{"formula": "RbAu", "sg": "Cmcm, #63", "xc": "r²SCAN+rVV10", "mean atomic volume [Å³ per atom]": 34.6, "measured": "RbAu (Pm-3m): volume 34.41 Å³/atom (293 K, diffraction)"}
{"formula": "Ca2WO5", "sg": "C2/c", "xc": "r2SCAN", "mean atomic volume [Å³ per atom]": 12.3}
{"formula": "PdTe", "sg": "Fm-3m, #225", "xc": "r2SCAN", "mean atomic volume [Å³ per atom]": 21.6, "measured": "PdTe (P63/mmc): volume 21.17 Å³/atom (diffraction)"}
{"formula": "Nb2Pd3Se8", "sg": "Pbam, #55", "xc": "r2SCAN", "mean atomic volume [Å³ per atom]": 23.4}
{"formula": "ScCoH3", "sg": "Pm-3m, #221", "xc": "r2SCAN", "mean atomic volume [Å³ per atom]": 7.4}
{"formula": "InGe2Cl6F", "sg": "P-6m2, #187", "xc": "rev-vdW-DF2", "mean atomic volume [Å³ per atom]": 26.5}
{"formula": "UScC2", "sg": "R-3m, #166", "xc": "PBEsol", "mean atomic volume [Å³ per atom]": 13.9}
{"formula": "Sr7Tl6Br2", "sg": "Fm-3m, #225", "xc": "r²SCAN+rVV10", "mean atomic volume [Å³ per atom]": 35.4}
{"formula": "BaBi3Po6", "sg": "R-3m", "xc": "r²SCAN+rVV10", "mean atomic volume [Å³ per atom]": 38.2}
{"formula": "LaIrC", "sg": "P2_13, #198", "xc": "r2SCAN", "mean atomic volume [Å³ per atom]": 16.9}
{"formula": "Be4Al3B4", "sg": "I4/mmm", "xc": "PBEsol", "mean atomic volume [Å³ per atom]": 8.8}
{"formula": "TiIr3B", "sg": "Pm-3m, #221", "xc": "r2SCAN", "mean atomic volume [Å³ per atom]": 13.6}